## C22H18B2 [P2_1/c], P = 4 GPa
r²SCAN+D4 results
volume: 8 Å³ per atom
measured: C22H18B2 (P21/c) at ambient pressure: volume = 9.31 Å³/atom (108 K, diffraction)

## HgYCsSe3 [Cmcm], +1.5% [010] uniaxial strain
PBEsol results
mean electron mass: 0.21 electron masses

## YInS2 [Cmme]
PET-MAD-S 1.6 (machine-learned potential) results
energy of formation: -1.4 eV per atom

## Hg3MgSe3Te [P3m1], biaxially strained by -3% in the (11-20) plane
PET-MAD-S 1.6+D3(BJ) (machine-learned potential) results
energy relative to the unstrained cell: 9.241 meV/atom
mean in-plane stress, positive in tension: -1.605 GPa